When seifertite (SiO2) (Pbcn) is calculated with r2SCAN (remark: without LO-TO splitting), the highest zone-center phonon is 933 cm⁻¹. As measured, SiO2 (rutile (stishovite), P42/mnm) has a highest zone-centre phonon of 967 cm⁻¹ (Raman scattering).

When BaCuAs (P-6m2) is calculated with vdW-DF2 (remark: without LO-TO splitting), the highest zone-center phonon is 134 cm⁻¹.

We ran SOGGA on Ga2AgZr (P4/mmm, #123) (remark: without LO-TO splitting) and found that its highest zone-center phonon is 232 cm⁻¹.

When CuAu-type IrNb (-0.5% uniaxial strain along [100]) is calculated with PET-OMAD-S (machine-learned potential) (remark: without LO-TO splitting), the highest zone-center phonon is 207 cm⁻¹.